formula  symmetry  system  method  result  expt.
In3GaP4  P-43m  -  r2SCAN+rVV10  calculated band gap 1.41 eV  In0.75Ga0.25P (P63mc): band gap 1.6 eV (nanostructure, 10 K, photoluminescence assigned to band-to-band emission)
NbOSe  Cmmm  -  PBEsol  ΔE_f -1.56 eV/atom  -
RuCoNiSi6 (ruthenium cobalt nickel silicide)  Imm2  under an applied pressure of 16 GPa  PBEsol  mean density of states in a window of roughly ±0.2 eV centred on E_F 0.302 states/eV per atom  -
GaAlSe3  R-3  -  LDA  elastic stiffness c44 22.66 GPa; ν_VRH 0.335; polycrystalline longitudinal sound velocity 4.722 km s⁻¹; v_t (polycrystal) 2.354 km s⁻¹; Θ_D (elastic) 287.0 K  -
α-LiAlO2  R-3m  +1% uniaxial strain along [0001], other dimensions held  PBEsol  lowest zone-center optical phonon frequency (negative if imaginary) 244.0 1/cm  -
ordered Cd0.5Hg0.5S  P3m1  -  PBE  D_calc 5.892 g/cm3; average nearest-neighbor distance 2.580 Å; unit cell dimension a 4.224 Å; lattice parameter c 6.877 Å; average nearest-neighbor distance at the 4-coordinate Hg site 2.594 Å  -
BaCaTi2O6  P4/mmm  -2% uniaxial strain along [001]  r2SCANh  calculated band gap 3.05 eV  -
Mg3Hf2O7 (magnesium hafnium oxide)  Cmc21  -  MACE-MPA-0 (machine-learned potential)  ΔE_f -3.19 eV/atom  -
TiNiGe2 (titanium nickel germanide)  Pmn21  -1.5% (001) biaxial strain  LDA  mean density of states in a window of roughly ±0.2 eV centred on E_F 0.388 states/eV per atom; strain energy 5.108 meV atom⁻¹; average in-plane stress (tensile positive) -4.229 GPa  -
A15 GaMo3  -  +2% (001) biaxial strain  PBE  D_calc 9.421 g/cm3; average nearest-neighbor distance 2.565 Å; smallest first-neighbour distance of gallium 2.766 Å; largest Ga–ligand distance in the first coordination shell 2.829 Å; strain along the (001) plane normal -1.142 %  -
Pb3Si3N8  P-6  -  PET-OMat-S (machine-learned potential)  average volume per atom 14.1 Å3/atom  -
BiScYLaO6  Pm  -  LDA  calculated smallest direct gap 1.810 eV  -
ordered InP0.8As0.2  Imm2  -  PET-OMat-S+D3(BJ) (machine-learned potential)  ΔE_f -0.18 eV/atom  -
LiFeAs (lithium iron arsenide)  P4/nmm  -  PBE  ΔE_f -0.43 eV/atom  -
PbTe (lead(II) telluride)  P63/mmc  -  PBEsol  calculated band gap 0.99 eV  PbTe (phase not stated): band gap 0.32 eV (300 K, conduction band minimum at L)
WZrS4 (tungsten zirconium sulfide)  -  isolated sheet, uniaxially strained in-plane by -1%, normal to a shortest lattice vector  PBEsol  mean density of states in a window of roughly ±0.2 eV centred on E_F 0.596 states/eV per atom  -